Computed values

formula  space group  system  measured  method  result
Bi2Sb2S3Te3  Cm  -  -  PBE+D3(BJ)  length of lattice vector a 7.170 angstrom; unit-cell edge length b 4.131 angstrom; unit-cell parameter c 19.17 angstrom
YLuO3  R32  -  -  r²SCAN  length of lattice vector a 5.719 angstrom; unit-cell parameter c 14.97 angstrom; calculated density 7.328 g/cc; mean nearest-neighbor separation 2.212 angstrom; mean bond length at the O site for 4-fold coordination 2.271 angstrom
Ga2Al3P5  Imm2  -  -  PBEsol  length of lattice vector a 3.861 angstrom; unit-cell edge length b 19.29 angstrom; unit-cell parameter c 5.452 angstrom
Ni3Sn2Sb2  C2/m  -  -  PBE  length of lattice vector a 12.33 angstrom; unit-cell edge length b 4.095 angstrom; unit-cell parameter c 5.304 angstrom; calculated density 8.351 g/cc; mean nearest-neighbor separation 2.595 angstrom; β angle of the conventional unit cell 102.6 °
Cu2FeSnSe4  I-42m  -  a = 5.704 Å (tetragonal)  r²SCAN  length of lattice vector a 5.726 angstrom; unit-cell parameter c 11.21 angstrom
Hf2Ti3N5  R-3m  -  -  PBEsol  length of lattice vector a 3.075 angstrom; unit-cell parameter c 37.23 angstrom
barringerite (Fe2P)  -  -  a = 5.852, c = 3.453 Å  PBEsol  length of lattice vector a 5.715 angstrom; unit-cell parameter c 3.404 angstrom
Li3LaCSe  Cm  As substituting for Se, 1 in 4  -  PBE  length of lattice vector a 7.026 angstrom; unit-cell edge length b 4.043 angstrom; unit-cell parameter c 6.773 angstrom; ⟨dNN⟩ (dopant site, 7-fold coordination) 2.613 angstrom; volume change per atom 0.181 %
CsSrF3  Pm-3m  -  a = 4.75 Å  PBE  length of lattice vector a 4.829 angstrom; calculated density 4.093 g/cc; mean nearest-neighbor separation 2.614 angstrom; mean bond length at the Sr site for 6-fold coordination 2.414 angstrom
2H-MoSe2  P63/mmc  -  a = 3.288 Å (2H)  rev-vdW-DF2  length of lattice vector a 3.303 angstrom; unit-cell parameter c 13.03 angstrom
FeS  P4/nmm  substitutional antimony impurity at the sulfur site, 12.5% Sb doping  -  rev-vdW-DF2  length of lattice vector a 3.579 angstrom; unit-cell parameter c 5.260 angstrom; ⟨dNN⟩ (dopant site, 4-fold coordination) 2.515 angstrom; volume change per atom 6.194 %
HfTe2  Fd-3m  -  -  r²SCAN  length of lattice vector a 11.54 angstrom
InGaBi2  P-4m2  substitutional tin impurity at the gallium site, 25% Sn doping  -  LDA  length of lattice vector a 4.779 angstrom; unit-cell parameter c 4.805 angstrom; ⟨dNN⟩ (dopant site, 8-fold coordination) 3.269 angstrom; volume change per atom 2.448 %
Al6P2NAs3  P31m  -  -  PBE  length of lattice vector a 6.625 angstrom; unit-cell parameter c 6.267 angstrom
TiWC2  R-3m  -  -  r²SCAN  length of lattice vector a 3.058 angstrom; unit-cell parameter c 15.09 angstrom
SrAl2Si2  P-3m1  -  a = 4.19, c = 7.429 Å (trigonal CaAl2Si2-type, powder XRD)  PBE  length of lattice vector a 4.204 angstrom; unit-cell parameter c 7.429 angstrom; calculated density 2.887 g/cc; mean nearest-neighbor separation 2.663 angstrom; min. internuclear distance 2.535 angstrom